Calculations on a (112̄1)-oriented surface of tungsten trioxide (#173) with r2SCAN+U yield a surface energy of 0.73 J/m².
Calculations on copper molybdate-III with Boltzmann equation in r2SCAN+U (remark: without scattering by spins) yield a ratio of the best direction's lattice thermal conductivity to the worst's at 300 K by the Boltzmann equation in r2SCAN+U of 3.64, a lattice thermal conductivity in its worst direction at 300 K by the Boltzmann equation in r2SCAN+U of 2.27 W/(m K) and a mean lattice thermal conductivity at 300 K by the Boltzmann equation in r2SCAN+U of 5.82 W/(m K).
Calculations on RaNiO₃ (#194) (temperature: 300) with hybrid DFT (HSE06) yield a lattice thermal conductivity in its best direction at 300 K by the Boltzmann equation in HSE06 of 58.85 W/(m K), a mean lattice thermal conductivity with one isotope of each element at 300 K by the Boltzmann equation in HSE06 of 22.63 W/(m K), a share of the heat-carrying phonons' scattering that is by four-phonon collisions at 300 K by the Boltzmann equation in HSE06 of 13.6 %, a free path beyond which half of the heat is carried at 300 K by the Boltzmann equation in HSE06 of 37.3 nm, a lattice thermal conductivity along a at 300 K by the Boltzmann equation in HSE06 of 1.75 W/(m K) and a lattice thermal conductivity along b at 300 K by the Boltzmann equation in HSE06 of 1.75 W/(m K).
Calculations on GdB2 (P6/mmm) with DFT (r2SCAN) yield a shear modulus of 121.6 GPa and a Young's modulus of 287 GPa.
Calculations on Si₄N₅ (#12) (temperature: 300) with Boltzmann equation in r2SCAN yield a mean lattice thermal conductivity at 300 K by the Boltzmann equation in r2SCAN of 140.87 W/(m K), a lattice thermal conductivity in r2SCAN at 300 K in the worst direction of 73.6 W/(m K), a ratio of the lattice thermal conductivity in r2SCAN at 300 K in the best direction to that in the worst of 3.6, a mean width of the phonons, as a share of their frequency, in r2SCAN at 300 K of 0.2 % and a share of the lattice thermal conductivity that is tunnelling between modes at 300 K by the Boltzmann equation in r2SCAN of 0.11 %.
Calculations on CsTaWO₆ (#46) with DFT (r2SCAN) (remark: without LO-TO splitting) yield a highest zone-center phonon frequency of 971 cm⁻¹.
Calculations on NaDy₃Mn₄B₁₆ (#6) with DFT (r2SCAN) (remark: 4f levels left out) yield a calculated band gap of 0.00 eV.
Calculations on antifluorite lithium sulfide with DFT (r2SCAN) yield an electrons' distance to the next band at their edge of 3.84 eV, a holes' least distance to the next band, among the states near their edge of 0.00 eV, a hole mass in the lightest direction of 1.17 mₑ, a hole mass in the heaviest direction of 1.17 mₑ, a distance from the holes' edge to the other spin's of 0.00 eV and a holes' distance to the next band at their edge of 0.00 eV.
With hybrid DFT (HSE06), we obtain for KCaVO₄ (#14) a formation energy of -2.67 eV per atom.
In experiments on TeO2 (alpha-TeO2 (paratellurite), P41212), the smallest direct gap is 3.79 eV (powder, diffuse reflectance spectroscopy). In experiments on TeO2 (paratellurite, P41212), the density is 5.9 g/cm³ (single crystal, 293 K). In experiments on TeO2 (α, P41212), the optical gap is 3.75 eV. With hybrid DFT (HSE06), we obtain for tellurium dioxide (#43) a calculated least direct gap of 4.66 eV, a calculated band gap with spin-orbit coupling of 4.54 eV, a density of 5.39 g/cm³ and an energy above competing phases of 12 meV/atom.
Calculations on YRu₂Ge₂ (#139) with DFT (r2SCAN) yield a formation energy of -0.70 eV per atom.
Calculations on 6R-CaSi2 (R-3m) with DFT (r2SCAN) yield a phonon-limited resistivity at 300 K along the best direction in r2SCAN of 25.97 μΩ cm, a ratio of the highest to the lowest resistivity by direction in r2SCAN of 1.10, a phonon-limited resistivity at 77 K by Ziman's formula in r2SCAN of 2.79 μΩ cm, a rise of the phonon-limited resistivity with temperature at 300 K in r2SCAN of 0.408 % per K, a Drude lifetime of the electrons at 300 K in r2SCAN of 27.0 fs and a plasma energy in r2SCAN of 2.60 eV.